At the HSE06 level, TaNbWMo (space group P4mm) (remark: without LO-TO splitting) shows an ω_max(Γ) of 266 cm⁻¹.
According to PBEsol, Zr2V3Ir (space group R-3m) (remark: without LO-TO splitting) has an ω_max(Γ) of 348 cm⁻¹.
According to PET-MAD-S 1.6 (machine-learned potential), CaSnSSe (space group Pmm2) has a B0 of 46 GPa.
At the r²SCAN level, In5GaAs4Sb2 (space group C222) shows a Γ-point frequency of the computational cell's topmost phonon branch of 225.0 cm⁻¹.
At the PBEsol level, BeTe (space group F-43m) shows a mean κ_lat (T = 300 K) of 85.64 W/(m·K) and an orientation-averaged phonon thermal conductivity at 300 K for isotopically pure material of 178.6 W/(m·K).
At the r2SCAN+D3(BJ) level, stannite Cu2CdSiTe4 (space group I-42m) shows an atomic volume of 27.4 A^3/atom.
At the B3PW91 level, ZrTiS4 (space group P-1) (remark: doubtful: it includes the strain energy of another functional's geometry) shows an E_mix (ref. TiS2 and ZrS2, both P21/c) of 17.20 meV atom⁻¹.
At the PBEsol level, BaSrBr2I2 (space group Imma) shows a hole effective mass (harmonic mean over directions) of 0.922 m0, a GH of 8.02 GPa, a VRH Young's modulus of 21.92 GPa, a Γ-point frequency of the computational cell's topmost phonon branch of 148.5 cm⁻¹, a Hill-averaged Poisson ratio of 0.366 and a longitudinal sound velocity vl (polycrystalline) of 2.744 km/s.
According to PBEsol, BaRu2P2 (space group Fmmm) has a mean density of states in a window of roughly ±0.4 eV centred on EF of 0.342 states/eV per atom.
According to BLYP, K2HfF4BrCl (space group Cm) (at 6 GPa) has an atomic volume of 19.0 A^3/atom.
When InP (F-43m) is measured, the volume is 25.27 Å³/atom (diffraction). At the PBEsol level, WZ InP shows an atomic volume of 25.3 A^3/atom.
According to PBEsol, MgCd3Zn2S6 (space group P3m1) has a Debye temperature from elastic constants of 261.5 K.
According to LDA, KAlC2O6 (space group R-3) has a calculated Eg (direct) of 5.206 eV.
At the r²SCAN level, Cs2NaAlBr6 (space group Fm-3m) shows an electron effective mass of 0.37 m0.
At the HSE06 level, La2Sn3SiSb2 (space group Fmmm) (remark: doubtful) shows a mean density of states in a window of roughly ±0.4 eV centred on EF of 0.493 states/eV per atom.
According to r²SCAN, MoRu2Ni2 (space group I4mm) has a unit-cell parameter a of 2.623 Å, a c of 18.52 Å, a theoretical density of 10.83 g/cc, an average nearest-neighbor distance of 2.578 Å, a minimum distance from Ru to its nearest neighbors of 2.555 Å and a longest Ru bond length in the first coordination shell of 2.747 Å.
According to LDA, Ge2Sn3 (space group R3m) (+3% biaxial strain in the (0001) plane) has an atomic volume of 29.8 A^3/atom.
According to LDA, PbGeSi6 (space group Cm) has an atomic volume of 21.6 A^3/atom.
According to PBEsol, IrRh2Ga3 (space group P4/mmm) (remark: without LO-TO splitting) has an ω_max(Γ) of 249 cm⁻¹.
As measured, GeTe (Fm-3m) has a volume of 27.16 Å³/atom (diffraction). At the LAK level, cubic GeTe shows an atomic volume of 28.5 A^3/atom.
According to r²SCAN, KSrI3 (space group Cmcm) has an atomic volume of 44.2 A^3/atom.
According to optB88-vdW+SOC, HgBe3Se3Te (space group P3m1) has a calculated bandgap of 0.00 eV.
At the optB86b-vdW level, HfPtGa (space group P63/mmc) shows a lowest zone-center optical phonon frequency (negative if imaginary) of 52.01 cm⁻¹.
According to HSEsol, MgCd3Te3S (space group Cm) has a longitudinal sound velocity vl (polycrystalline) of 3.607 km/s, a transverse acoustic velocity vT in polycrystalline form of 1.732 km/s and a Debye temperature from elastic constants of 184.6 K.